Within PBEsol, ZrO2 [Fm-3m] (on the lattice of CeO2) is found to have a calculated band gap of 2.80 eV. Experiment gives unstrained ZrO2 (cubic fluorite, Fm-3m) a band gap of 5.8 eV (indirect).
tetragonal ScAlO3 [No. 140] (pressurized to 12 GPa) was studied in r²SCAN+rVV10, where its calculated band gap equals 3.16 eV.
Within rev-vdW-DF2, monoclinic ordered Sn0.25Ge0.75Se0.75Te0.25 [No. 6] (-3% biaxial strain parallel to (001)) is found to have a volume of 24.9 Å³ per atom.
ZnO [F-43m] (+3% uniaxial strain along [111], other dimensions held) was studied in PET-OMat-S (machine-learned potential) (remark: without LO-TO splitting), where its highest zone-center phonon frequency equals 342 cm⁻¹. As measured, ZnO (P63mc) has a highest zone-centre phonon of 552 cm⁻¹ (the silent B1 mode, at 10 K, by inelastic neutron scattering, on a single crystal).
Within r²SCAN+rVV10, TaMoS2Te2 [P3m1] (at 3 GPa) is found to have a density of states within about 0.2 eV of the Fermi level of 0.606 states/eV per atom.
Within PET-OMAD-S (machine-learned potential), Al2NAs [P-4m2] is found to have a volume of 15.7 Å³ per atom.
trigonal NiCu2Al3 [No. 164] was studied in PBEsol (remark: doubtful: it includes the strain energy of another functional's geometry), where its formation energy equals -0.36 eV per atom.
orthorhombic Ta2O5 [No. 65] was studied in PBE (remark: doubtful: it includes the strain energy of another functional's geometry), where its formation energy equals -2.83 eV per atom. In experiments on Ta2O5 (phase not stated), the formation enthalpy is -486 kcal/mol, or -3.011 eV/atom (298 K).
Within SCAN, SnGe2O6 [C222] (on the lattice of SnSi2O6) is found to have a calculated smallest direct gap of 3.252 eV.
Within r²SCAN+D3(BJ)-ATM, rhombohedral CuScAsCl [No. 160] is found to have a density of states within about 0.2 eV of the Fermi level of 0.460 states/eV per atom, a mean Fermi velocity of 3.874 10⁵ m/s, a spin polarisation near the Fermi level of 42.08 % and a largest spin moment on one atom of 0.237 μB.
AlF3 [Pm-3m] was studied in PBE, where its shear modulus (Hill average) equals 75.84 GPa, its Young's modulus (Hill average) equals 189.1 GPa, its elastic constant C11 equals 294.8 GPa, its elastic constant C12 equals 38.97 GPa and its elastic constant C44 equals 52.70 GPa.
CaF2-type NiSi2 was studied in PBEsol, where its bulk modulus equals 158 GPa.